formula & symmetry & case & expt. & theory & remark & result \\
\hline
Ta2HfC3 & P-3m1, trigonal & -1.2% biaxial strain parallel to (0001) & - & SevenNet-0 (machine-learned potential) & - & strain energy 4.177 meV atom⁻¹; avg. in-plane stress (+ = tension) -4.846 GPa \\
InAl3P4 & Pm-3m, cubic & - & - & DFT-PBE & - & density of states within about 0.2 eV of the Fermi energy 0.442 states/eV per atom \\
ZnCdMg2O4 & Pm, monoclinic & +2% biaxial strain parallel to (001) & - & DFT-PBEsol & - & volume per atom 13 Å^3/atom \\
Pt3CoSiGe3 & Pm & - & - & DFT-PBEsol & - & density of states within about 0.2 eV of the Fermi energy 0.313 states/eV per atom \\
SnGe & P63/mmc, hexagonal & - & - & GFN1-xTB (tight binding) & - & volume per atom 21 Å^3/atom \\
Li4MnCo3O8 & R-3m & - & - & PET-OMat-S (machine-learned potential) & - & volume per atom 8 Å^3/atom \\
Al2YLaO6 & I-42m, tetragonal & -1.5% biaxial strain parallel to (001) & - & SevenNet-0 (machine-learned potential) & - & strain energy 4.669 meV atom⁻¹; avg. in-plane stress (+ = tension) -4.769 GPa \\
MgAgAs-type NiErSb & - & -0.75% biaxial strain parallel to (001) & - & DFT (LDA) & - & magnetic moment per atom 0.9 μB/atom \\
MnCdSe2 & Pm, monoclinic & +3% (100) biaxial strain, out-of-plane dimension fixed & - & DFT-r2SCAN & - & me* 0.16 mₑ \\
ZrHfBa2O6 & P4/mmm, tetragonal & +2.25% strain applied along the [001] axis & - & DFT-PBEsol & without LO-TO splitting & highest-frequency Γ mode without LO–TO splitting 653 cm^-1 \\
CuS2 & P63/mmc, hexagonal & - & - & DFT (LDA) & doubtful: it includes the strain energy of another functional's geometry & energy relative to the Pa-3 phase 291.4 meV atom⁻¹ \\
YAs & Fm-3m & on the lattice of LaAs & - & DFT-PBEsol & - & average nearest-neighbor distance 3.055 Å; mean bond length between the Y site and its 6 nearest neighbours 3.055 Å \\
MoP & Fm-3m & - & MoP (hexagonal, P-6m2): density = 7.34 g/cm³ (298 K) & DFT-PBEsol & - & D_calc 7.147 g/cm3; average nearest-neighbor distance 2.452 Å; a 4.904 Å; closest interatomic contact involving molybdenum 2.452 Å \\
Zr3NbTi4Si8 & Pmm2 & +2.4% biaxial strain in the (010) plane & - & DFT-PBE & - & volume per atom 16 Å^3/atom \\
Ni3PdCo2 & P3m1, trigonal & - & - & revTPSS & - & density of states within about 0.2 eV of the Fermi energy 1.161 states/eV per atom; spin polarization ratio near the Fermi energy -71.88 %; maximum local spin moment 1.815 μ_B \\
rhombohedral KO3I & R3m, rhombohedral & - & - & DFT-PBEsol & - & me* 0.46 mₑ \\
CoPt2NiSi4 & Pm & - & - & DFT-PBE & - & volume per atom 14 Å^3/atom \\
GaInO3 & R3m, rhombohedral & - & - & vdW-DF-C09 & doubtful: it includes the strain energy of another functional's geometry & formation energy per atom -1.4 eV per atom \\
MoWS2Se2 & P3m1, trigonal & +2% strain applied along the [11-20] axis & - & PBE+D3(BJ) & - & a 3.220 Å; c lattice constant 12.37 Å; D_calc 7.418 g/cm3; average nearest-neighbor distance 2.443 Å; d_min(S–first shell) 2.399 Å; d_max from S to its first coordination shell 2.422 Å \\
Al3PAs2 & P3m1, trigonal & - & - & PET-MAD-S 1.6 (machine-learned potential) & - & formation energy per atom -0.6 eV per atom \\
Pd5Sc & F-43m, cubic & - & - & rSCAN & - & density of states within about 0.2 eV of the Fermi energy 0.781 states/eV per atom \\
NaBiO2 & P4mm & - & - & DFT-PBEsol & - & me* 0.34 mₑ \\
Al2AsSb & Pmm2, orthorhombic & - & - & DFT (LDA) & - & density of states within about 0.2 eV of the Fermi energy 0.325 states/eV per atom; Fermi-surface average of vF 10.46 10⁵ m/s \\
B1 AgBr & - & - & volume = 24.07 Å³/atom (diffraction) & DFT-PBEsol & - & volume per atom 23 Å^3/atom \\